DFT results

| formula | space group | system | theory | remark | result | lab value |
|---|---|---|---|---|---|---|
| face-centered cubic Ag | - | - | DFT-PBE | - | mean Fermi velocity 13.90 10⁵ m/s | - |
| ordered Ta$_{0.5}$Nb$_{0.5}$As | Imm2, #44 | - | optB88-vdW | - | bulk modulus 167 GPa | - |
| ordered CuIn$_{0.5}$Ga$_{0.5}$O$_{2}$ | C2/m, #12 | - | DFT-PBEsol | - | mean electron mass 0.46 m_e | - |
| Mg3ZnO4 | Pm-3m | -0.8% biaxial strain in the (001) plane | SCAN | - | volume 9.2 Å³/atom | - |
| AlCuPt | F$\bar{4}$3m, #216 | - | DFT (LDA) | - | lowest optical phonon at the zone centre (negative if imaginary) 193.0 cm⁻¹ | - |
| ordered Ta$_{0.5}$Nb$_{0.5}$N | P$\bar{6}$m2, #187 | - | PET-MAD-S 1.6 (machine-learned potential) | - | volume 10.6 Å³/atom | - |
| GePb$_{2}$Sn$_{2}$ | Imm2, #44 | - | DFT (r2SCAN) | - | volume 35.3 Å³/atom | - |
| AgNaSe | Pmmm, #47 | at 15 GPa | DFT-PBEsol | - | density of states within about 0.2 eV of the Fermi level 0.270 states/eV per atom | - |
| La$_{4}$OS$_{5}$ | Cm, #8 | -3.6% biaxial strain in the (001) plane, other dimensions held | DFT-PBE | - | theoretical smallest direct gap 2.378 eV | - |
| SnSi2 | P6/mmm | - | PET-MAD-S 1.6 (machine-learned potential) | doubtful: it relaxed to a cell whose proportions differ from the given one's by over 8% | energy relative to the P3m1 structure 451.8 meV/atom | - |
| ordered Ba$_{0.5}$Sr$_{0.5}$RuO$_{3}$ | Imm2, #44 | - | DFT-PBE | - | volume 12.8 Å³/atom | - |
| Na5Cl3Br2 | Immm | - | DFT-PBEsol | doubtful | hole mass (harmonic mean over directions) 1.260 m_e | - |
| ordered Hf$_{0.5}$Zr$_{0.5}$N | P$\bar{6}$m2, #187 | - | SevenNet-0 (machine-learned potential) | - | energy of formation -1.72 eV/atom | - |
| HfO$_{3}$Sr | P6$_{3}$/mmc, #194 | on the lattice of SrTiO3 | DFT (r2SCAN) | - | theoretical smallest direct gap 3.973 eV | HfO3Sr (Pnma): band gap 6.1 eV (film, spectroscopic ellipsometry) |
| hcp Nb | P63/mmc | - | DFT-PBE | - | volume 18.6 Å³/atom | Nb (Im-3m): volume 18.07 Å³/atom (diffraction) |
| BrH$_{4}$N phase IV | - | - | revPBE | - | bulk modulus 16 GPa | BrH4N (cubic, Pm-3m): bulk modulus 17.3 GPa (single crystal, 298 K) |